Calculated properties

Within r2SCAN+D4+SOC, Ga5P4Sb (space group Cm) (on the lattice of Ga5As4Sb) is found to have a calculated band gap of 0.64 eV.
Within r2SCAN+D3(BJ), Sb2SSeTe (space group P21/m) (+1% biaxial strain in the (010) plane) is found to have a calculated band gap of 0.37 eV.
Within HSEsol, K2CaCl4 (space group C2/m) (+2% biaxial strain in the (010) plane, other dimensions held) is found to have a calculated band gap of 6.22 eV.
Measurements on unstrained ZnSe (F-43m) find a band gap of 2.7 eV (bulk). Within GAM, zinc monoselenide (-3% [111] uniaxial strain) is found to have a calculated band gap of 1.13 eV.
AgLuSSe (space group R-3m, #166) (under biaxial strain of +3% in the (11-20) plane) was studied in r2SCAN, where its calculated band gap equals 1.68 eV.
La6As3P (space group Cm, #8) (+1% [100] uniaxial strain) was studied in HISS, where its calculated band gap equals 0.00 eV.
K2PbZrTe4 (space group P2/m) was studied in LMBJ, where its calculated band gap equals 0.53 eV.
Within LDA, ScSb (space group P63/mmc) is found to have a calculated band gap of 0.00 eV.
As measured, unstrained AgGaTe2 (I-42d) has a band gap of 1.32 eV. chalcopyrite silver gallium ditelluride (-2.25% [110] uniaxial strain) was studied in GW (G₀W₀@HSE06), where its calculated band gap equals 1.45 eV.
Within GW (G₀W₀@r2SCAN), H2InCl5 (space group P1) is found to have a calculated band gap of 6.58 eV.
Ba2BO3Br (space group P-3m1, #164) was studied in HSE06, where its calculated band gap equals 4.94 eV.
TiHf2CN2 (space group I4/mmm, #139) was studied in SCAN, where its calculated band gap equals 0.00 eV.